{"formula": "LiTaO3", "sg": "Pnma", "case": "at 6 GPa", "experiment": "LiTaO3 (R3c) at ambient pressure: volume = 10.57 Å³/atom (293 K, diffraction)", "xc": "HSE", "average volume per atom [A^3/atom]": 9.4}
{"formula": "In₅N₄As", "sg": "R3m", "xc": "MACE-MPA-0 (machine-learned potential)", "softest optical mode frequency at q = 0 (negative if unstable) [cm⁻¹]": 34.19}
{"formula": "ScNi₂Pt₂Au", "sg": "Imm2", "case": "+2.4% biaxial strain in the (001) plane", "xc": "r2SCAN+rVV10", "average volume per atom [A^3/atom]": 15.1}
{"formula": "Bi₄Ge₃O₁₂", "sg": "I4/mmm", "xc": "r2SCAN+D3(BJ)", "median energy of optical transitions [eV]": 7.047}
{"formula": "Sr₂Ge₃Se₈", "sg": "C2/m", "xc": "HSEsol", "theoretical direct gap E_g,dir [eV]": 0.528}
{"formula": "COS", "sg": "R3m", "case": "at 1.5 GPa", "xc": "rev-vdW-DF2", "harmonic mean of the directional hole effective masses [m_e]": 3.010}
{"formula": "PbTi₂SnO₆", "sg": "Fm3̄m", "xc": "mBJ", "remark": "doubtful", "CBM effective mass [m_e]": 0.83}
{"formula": "Os3Pd4", "sg": "C2/m", "xc": "r²SCAN", "mean density of states in a window of roughly ±0.2 eV centred on E_F [states/eV per atom]": 0.959, "Hill shear modulus [GPa]": 127.7, "VRH-averaged elastic modulus E [GPa]": 329.6, "ν_VRH": 0.291, "longitudinal wave speed c_L in a polycrystal [km s⁻¹]": 5.143, "shear sound speed (polycrystalline) [km s⁻¹]": 2.794}
{"formula": "TaSn₃S₈", "sg": "P3̄m1", "case": "-0.5% biaxial strain in the (0001) plane", "xc": "OFR2", "mean density of states in a window of roughly ±0.4 eV centred on E_F [states/eV per atom]": 0.175}
{"formula": "Ge₃SSe₃Te₂", "sg": "Cm", "xc": "r2SCAN+rVV10", "remark": "doubtful: it includes the strain energy of another functional's geometry", "E_f [eV/atom]": -0.08}
{"formula": "BaCdBiCl", "sg": "P4/nmm", "xc": "SevenNet-l3i5 (machine-learned potential)", "E_f [eV/atom]": -1.28}
{"formula": "Au₈In₂Bi", "sg": "P1̄", "xc": "MACE-MPA-0 (machine-learned potential)", "remark": "doubtful", "E_f [eV/atom]": -0.07}
{"formula": "TiSi", "sg": "P2₁3", "case": "on the lattice of MnSi", "xc": "DFT-LDA", "mean density of states in a window of roughly ±0.2 eV centred on E_F [states/eV per atom]": 0.672}
{"formula": "Sc₃TaCo₄", "sg": "P4/mmm", "xc": "GGA-PBEsol", "mean density of states in a window of roughly ±0.2 eV centred on E_F [states/eV per atom]": 0.887}
{"formula": "Sr₂Ni₃Sb₄", "sg": "P4̄m2", "xc": "HSE", "mean density of states in a window of roughly ±0.2 eV centred on E_F [states/eV per atom]": 0.368}
{"formula": "Sn₃P₄", "sg": "P4̄3m", "xc": "PET-OMat-S (machine-learned potential)", "remark": "without LO-TO splitting", "highest phonon wavenumber at q = 0 (without LO–TO splitting) [cm⁻¹]": 308}
{"formula": "Ca8Pt", "sg": "Fm-3m", "case": "on the lattice of Ca8Co", "xc": "HSE", "remark": "doubtful", "mean density of states in a window of roughly ±0.2 eV centred on E_F [states/eV per atom]": 0.681}
{"formula": "BaPbAsCl", "sg": "Pmm2", "xc": "DFT-LDA", "remark": "doubtful: it includes the strain energy of another functional's geometry", "E_f [eV/atom]": -1.08}
{"formula": "C₄S₆", "sg": "P2₁/c", "case": "-3% biaxial strain in the (010) plane, other dimensions held", "xc": "r2SCAN+D3(BJ)", "harmonic mean of the directional hole effective masses [m_e]": 1.625}
{"formula": "Zn₆S₅Te", "sg": "R3", "xc": "WC", "harmonic mean of the directional hole effective masses [m_e]": 0.446}
{"formula": "La₂MnO₄", "sg": "I4/mmm", "xc": "GGA-PBEsol", "E_f [eV/atom]": -2.85}
{"formula": "PtRhNiAl₃", "sg": "Pmmm", "xc": "PET-OMAD-S (machine-learned potential)", "average volume per atom [A^3/atom]": 13.1}
{"formula": "Li5RhO4", "sg": "C2/m", "xc": "DFT-LDA", "net spin moment [μB per atom]": 0.20}
{"formula": "U₂SbN₂", "sg": "P3̄m1", "xc": "r²SCAN", "softest optical mode frequency at q = 0 (negative if unstable) [cm⁻¹]": 101.1}
{"formula": "Zr₂Ni₂GeSb", "sg": "I4̄2d", "xc": "HSE", "theoretical band-gap energy [eV]": 0.00}
{"formula": "Ca₂RuSbO₆", "sg": "C2/m", "xc": "r²SCAN", "max. atomic spin moment m_s [μ_B]": 0.817}
{"formula": "FeCu₃", "sg": "I4/mmm", "case": "on the lattice of FeIr3", "xc": "r²SCAN", "mean density of states in a window of roughly ±0.2 eV centred on E_F [states/eV per atom]": 0.488, "mean Fermi speed [10⁵ m/s]": 5.330, "spin polarization P close to the Fermi level [%]": -39.77, "Hill shear modulus [GPa]": 28.80, "VRH-averaged elastic modulus E [GPa]": 75.07, "c11 [GPa]": 93.47}
{"formula": "LuBiAl2O6", "sg": "P4/mmm", "xc": "r2SCAN0", "theoretical direct gap E_g,dir [eV]": 5.697}
{"formula": "MgPb2ZnSe4", "sg": "I-4", "xc": "r²SCAN", "average volume per atom [A^3/atom]": 30.9}
{"formula": "MgCdHgSe₃", "sg": "C222₁", "case": "on the lattice of MgCdHgS3", "xc": "r²SCAN", "avg. NN distance r_NN [Å]": 2.505, "mean Se-site bond distance (CN = 4) [Å]": 2.591}
{"formula": "YP₅", "sg": "P2₁/m", "case": "+2% uniaxial strain along [100]", "xc": "HSE", "theoretical direct gap E_g,dir [eV]": 1.364, "energy relative to the unstrained structure [meV/atom]": 2.688, "axial stress under uniaxial loading (tensile positive) [GPa]": 1.944}
{"formula": "Ag₃AsO₄", "sg": "P4̄3n", "experiment": "band gap = 1.55 eV (powder, diffuse reflectance)", "xc": "r²SCAN", "remark": "doubtful: the gap is so narrow that the bands may be crossed or inverted", "theoretical direct gap E_g,dir [eV]": 0.166}